DFT results

Crystal; Space group; Case; Method; Remark; Result; measured
ScAgBr4; P2/m; -1.6% uniaxial strain along [001]; PET-MAD-S 1.6+D3(BJ) (machine-learned potential); -; average volume per atom 28.1 Å3/atom; -
rhombohedral Zr2RuNb2N5; R3m, #160; -; r2SCAN+rVV10; doubtful; density of states within about 0.2 eV of the Fermi energy 0.261 states/eV per atom; -
3R-MoS2; R3m; +2.25% biaxial strain in the (0001) plane, other dimensions held; GFN1-xTB (tight binding); doubtful: it relaxed to a cell whose proportions differ from the given one's by over 8%; min. optical phonon freq. at Γ (imag. as negative) 228.8 cm-1; -
InGa4AlAs6; P3m1; -; DFT-PBEsol; -; average volume per atom 23.6 Å3/atom; -
YSc2Al2N5; R-3m; -; DFT-PBE; -; E_f -1.46 eV atom⁻¹; -
cubic Fe2CoNi; Fm-3m, #225; P = 12 GPa; revPBE; -; "density of states within about 0.2 eV of the Fermi energy 1.429 states/eV per atom; average v_F 2.027 10⁵ m/s; near-E_F spin polarization -80.03 %; maximum site-projected spin moment 2.671 Bohr magnetons"; -
α-Si3N4; -; (0001) biaxial strain, ε = -3%; GFN1-xTB (tight binding); -; calculated minimum vertical band gap 5.247 eV; unstrained Si3N4 (P31c): optical gap = 5.6 eV (powder, diffuse reflectance edge)
rhombohedral ScInN2; R-3m, #166; -1.2% uniaxial deformation along [1-100]; PET-MAD-S 1.6+D3(BJ) (machine-learned potential); without LO-TO splitting; ω_max(Γ) 623 cm-1; -